Simulation summary

With PET-OMat-S+D3(BJ) (machine-learned potential), we obtain for CuGa3As2Te2 (P-4m2) a mean atomic volume of 24.9 A^3/atom.
With HSE06 hybrid DFT, we obtain for ZrPd2Sn (Fm-3m) a mean atomic volume of 17.8 A^3/atom.
With r²SCAN+D3(BJ)-ATM, we obtain for Mg3CdSTe3 (R3m) a mean atomic volume of 30.7 A^3/atom.
With rVV10, we obtain for SiP (P-3m1) a mean atomic volume of 21.0 A^3/atom. Measurements on SiP (Cmc21) find a volume of 20.64 Å³/atom (293 K, diffraction).
Calculations on YSeF (P-6m2) with HSE06+D3(BJ) yield a mean atomic volume of 17.5 A^3/atom. Experiment gives YSeF (Pnma) a volume of 21.28 Å³/atom (diffraction).
Calculations on ZrAgGa2 (P4/mmm) with TM yield a mean atomic volume of 17.2 A^3/atom.
Calculations on ordered SrS0.5Se0.5 (P4/mmm) with optB86b-vdW yield a mean atomic volume of 28.8 A^3/atom.
Calculations on W6PtGa (Pm-3) with HSE06 hybrid DFT yield a mean atomic volume of 15.4 A^3/atom.